Calculated properties

## monoclinic AgRh2Mn7O12 (C2, monoclinic)
PBE+U results
maximum spin magnetic moment on a single atom: 4.600 μ_B

## GaBP2 (R3m), -4.5% biaxial strain in the (0001) plane
HSEsol results
computed band gap: 0.21 eV

## CdHgZnS3 (P3m1)
PBE+D3(BJ) results
second-order elastic constant C33: 108.3 GPa
second-order elastic constant C44: 15.75 GPa
Hill-averaged Poisson ratio: 0.367
longitudinal wave velocity of the polycrystalline aggregate: 3.958 km s⁻¹
transverse acoustic velocity v_T in polycrystalline form: 1.812 km s⁻¹
Θ_D (elastic): 211.2 K

## Fe2Co3Ni (P3m1), +3% biaxial strain in the (11-20) plane
EAM (force field) results
strain energy: 16.60 meV atom⁻¹
mean in-plane stress (negative in compression): 7.492 GPa

## monoclinic Ge4SSe3 (Pm, monoclinic), P = 8 GPa
DFT (LDA) results
atomic volume: 18.4 A^3/atom

## orthorhombic SnTiPb2O6 (Pmm2, orthorhombic)
GW (G₀W₀@PBE) results
computed band gap: 3.69 eV

## rhombohedral Nb2AgNaO6 (R3, rhombohedral), P = 2 GPa
DFT-PBEsol results
remark: doubtful
electron effective mass m*: 0.88 m₀

## trigonal AlInCu2O4 (P-3m1, trigonal)
DFT (LDA) results
electron effective mass m*: 0.51 m₀

## hexagonal TaWTe4 (P-6m2, hexagonal), biaxially strained by +3% in the (0001) plane
rev-vdW-DF2 results
ε_⊥ (normal to the (0001) plane): -1.823 %

## Mg2PBr (P3m1), -3.6% biaxial strain in the (0001) plane
HSE06@PBE results
computed lowest direct bandgap: 2.310 eV

## monoclinic NbTaAl2S8 (C2, monoclinic), biaxially strained by +3% in the (001) plane
RPBE results
electron effective mass m*: 0.74 m₀

## trigonal Pb6C5Ge (P3m1, trigonal)
AM05 results
remark: doubtful: it includes the strain energy of another functional's geometry
formation enthalpy: 1.38 eV/atom

## beta-SnSe
rev-vdW-DF2 results
ρ: 6.129 g cm⁻³
mean nearest-neighbour distance: 2.741 angstrom
unit-cell edge length a: 4.264 angstrom
cell length b: 11.76 angstrom
shortest interatomic distance involving Sn: 2.741 angstrom
experiment: SnSe (orthorhombic, Pnma): density = 6.179 g/cm³ (300 K)

## rhombohedral ZnMgO2 (R-3m, rhombohedral)
DFT (r2SCAN) results
direction-averaged hole mass m_h (harmonic mean): 1.116 m₀

## HgSO4 (Pmn21), on the lattice of CdSO4
DFT-PBEsol results
bulk elastic modulus: 85 GPa

## trigonal FeTe2 (P-3m1, trigonal)
DFT-PBE results
magnetization M: 0.38 Bohr magnetons per atom

## cubic CdAg2Mg (Fm-3m, cubic)
WC results
density of states within about 0.2 eV of the Fermi energy: 0.262 states/eV per atom
average Fermi velocity: 13.74 10⁵ m/s

## hexagonal NbZnNa2O4 (P-6m2, hexagonal)
DFT-PBE results
ρ: 3.884 g cm⁻³
mean nearest-neighbour distance: 2.034 angstrom
unit-cell edge length a: 3.547 angstrom
c-axis length: 10.52 angstrom
mean distance d_avg of the 2 nearest atoms from the Nb site: 1.896 angstrom

## rhombohedral ZrMg2SiO6 (R3, rhombohedral)
DFT (r2SCAN) results
ρ: 4.427 g cm⁻³
mean nearest-neighbour distance: 1.875 angstrom
unit-cell edge length a: 5.069 angstrom
c-axis length: 13.35 angstrom
mean distance d_avg of the 6 nearest atoms from the Zr site: 2.119 angstrom

## tetragonal BaSrF4 (P4/mmm, tetragonal)
r2SCAN+D3(BJ) results
electron effective mass m*: 0.57 m₀

## hexagonal Pt2Ge (P63/mmc, hexagonal), at the lattice parameters of Ni2Ge
DFT-PBE results
mean nearest-neighbour distance: 2.401 angstrom
mean first-shell distance at the Pt site: 2.597 angstrom

## hexagonal BN (P63/mmc, hexagonal), biaxially strained by +1% in the (0001) plane
DFT (LDA) results
computed band gap: 3.26 eV
experiment: unstrained BN (P63/mmc): optical gap = 5.96 eV (luminescence excitation)

## GaInO3 II, biaxially strained by +2% in the (0001) plane
DFT-PBEsol results
computed lowest direct bandgap: 1.601 eV
experiment: unstrained GaInO3 (β-Ga2O3 type, C2/m): band gap = 3.3 eV (approximate)

## monoclinic ZnCdCl4 (C2/m, monoclinic)
BLYP+D3 results
remark: doubtful
direction-averaged hole mass m_h (harmonic mean): 1.458 m₀

## cubic PbZrBa2O6 (Fm-3m, cubic), +1.5% biaxial strain in (111), no Poisson relaxation
DFT (r2SCAN) results
remark: doubtful
direction-averaged hole mass m_h (harmonic mean): 1.348 m₀

## orthorhombic Ga5Pb3 (C222, orthorhombic)
DFT (r2SCAN) results
atomic volume: 23.9 A^3/atom

## rhombohedral MoTiC2 (R-3m, rhombohedral), P = 9 GPa
DFT (LDA) results
atomic volume: 9.5 A^3/atom

## orthorhombic NiIrW2 (Pmmm, orthorhombic)
DFT-PBE results
Hill-averaged Poisson ratio: 0.305
longitudinal wave velocity of the polycrystalline aggregate: 5.162 km s⁻¹
transverse acoustic velocity v_T in polycrystalline form: 2.733 km s⁻¹
Θ_D (elastic): 373.9 K

## tetragonal WSnYbO6 (P4mm, tetragonal)
DFT-PBEsol results
remark: doubtful
c-axis length: 8.012 angstrom

## orthorhombic GaAgSiO4 (I212121, orthorhombic), P = 3 GPa
DFT (r2SCAN) results
atomic volume: 11.9 A^3/atom

## Li4BiCr3O8 (R-3m)
PBE+U results
maximum spin magnetic moment on a single atom: 2.970 μ_B

## hexagonal Pd2Ge (P63/mmc, hexagonal), P = 6 GPa
revPBE results
atomic volume: 15.2 A^3/atom